intermetallic NiCuGa (P3m1); DFT (LDA); mean atomic volume: 11.8 Å3/atom
AlB2-type TiB2 (P6/mmm); DFT (PBE); mean atomic volume: 8.6 Å3/atom; vs experiment: volume 8.59 Å³/atom (diffraction)
NaNCO (R3m); DFT (PBE); mean atomic volume: 15.2 Å3/atom; vs experiment: volume 13.93 Å³/atom (diffraction)
Ba4SeO3 (Pm-3m); DFT (PBEsol); mean atomic volume: 25.4 Å3/atom
defect chalcopyrite Al2HgSe4; DFT (PBE); mean atomic volume: 27.0 Å3/atom; vs experiment: volume 24.99 Å³/atom (diffraction)
In2PSb (P-4m2); DFT (PBEsol); mean atomic volume: 29.8 Å3/atom
Heusler ScNi2Sn (Fm-3m); SCAN; mean atomic volume: 14.8 Å3/atom; vs experiment: volume 15.10 Å³/atom (diffraction)
LiAuGe (P63/mmc); DFT (LDA); mean atomic volume: 15.9 Å3/atom
intermetallic AuPd2InSn2 (P-3m1); PET-MAD-S 1.6 (machine-learned potential); mean atomic volume: 20.0 Å3/atom
magnesium zinc oxide (Mg3ZnO4) (I4/mmm), biaxially strained by +3.6% in the (001) plane; DFT (PBE); mean atomic volume: 10.2 Å3/atom
intermetallic TaMo2 (I4/mmm); EAM (force field); mean atomic volume: 16.3 Å3/atom
nickel indium sulfide (Ni3In2S2) (R-3m); DFT (PBEsol); mean atomic volume: 15.6 Å3/atom
MgGeN2 (P3m1), biaxially strained by +1.6% in the (0001) plane; DFT (LDA); mean atomic volume: 12.2 Å3/atom
InGaAlP3 (P3m1); PET-OMAD-S+D3(BJ) (machine-learned potential); mean atomic volume: 21.3 Å3/atom
α-B (R-3m), biaxially strained by -1.6% in the (10-10) plane; PET-OMAD-S (machine-learned potential); mean atomic volume: 7.0 Å3/atom; vs experiment: unstrained B (R-3m): volume 7.32 Å³/atom (diffraction)
intermetallic CuAl3 (Cmmm); DFT (PBEsol); mean atomic volume: 14.7 Å3/atom
TiCu (Pmma); DFT (PBEsol); mean atomic volume: 13.7 Å3/atom; vs experiment: TiCu (P4/mmm): volume 14.08 Å³/atom (diffraction)
Ca3BN3 (P4/mmm), biaxially strained by -2.4% in the (001) plane; MS2; mean atomic volume: 14.2 Å3/atom; vs experiment: unstrained Ca3BN3 (P4/mmm): volume 14.78 Å³/atom (diffraction)
lanthanum silver boride (LaAg3B2) (P6/mmm); DFT (PBEsol); mean atomic volume: 15.5 Å3/atom
MgHg2S3 (I-4m2); DFT (PBEsol); mean atomic volume: 24.4 Å3/atom
intermetallic TiMoCu2 (P4mm); EAM (force field) (remark: doubtful: it relaxed to a cell whose proportions differ from the given one's by over 8%); mean atomic volume: 14.6 Å3/atom
Sc2GaN3 (Immm); DFT (PBEsol); mean atomic volume: 10.7 Å3/atom
potassium chloride (KCl); DFT (LDA); mean atomic volume: 28.3 Å3/atom; vs experiment: volume 31.08 Å³/atom (298 K, diffraction)
InB3N4 (P-43m); DFT (PBEsol); mean atomic volume: 8.0 Å3/atom
CuAu-ordered AlGaAs2 (P-4m2); DFT (LDA); mean atomic volume: 22.2 Å3/atom
zinc-blende AlP, biaxially strained by +1% in the (001) plane; PET-OMat-S (machine-learned potential); mean atomic volume: 21.1 Å3/atom
body-centered cubic Na; optB88-vdW; mean atomic volume: 35.7 Å3/atom; vs experiment: volume 39.49 Å³/atom (293 K, diffraction)
gallium selenide (Ga2Se3) (C2/m); MACE-MPA-0 (machine-learned potential); mean atomic volume: 23.8 Å3/atom; vs experiment: Ga2Se3 (Cc): volume 24.56 Å³/atom (diffraction)
intermetallic AuGa2 (Fm-3m); PET-OMat-S (machine-learned potential); mean atomic volume: 19.8 Å3/atom; vs experiment: volume 18.57 Å³/atom (diffraction)
hafnium molybdenum silicide (HfMoSi) (P3m1); DFT (r2SCAN); mean atomic volume: 17.7 Å3/atom
hcp Zn (P63/mmc), +3% biaxial strain in the (11-20) plane; PET-MAD-S 1.6 (machine-learned potential) (remark: doubtful: it relaxed to a cell whose proportions differ from the given one's by over 8%); mean atomic volume: 15.9 Å3/atom; vs experiment: unstrained Zn (P63/mmc): volume 15.21 Å³/atom (diffraction)
calcium zinc nitride (Ca2ZnN2) (I4/mmm); DFT (PBEsol); mean atomic volume: 15.7 Å3/atom; vs experiment: volume 16.26 Å³/atom (diffraction)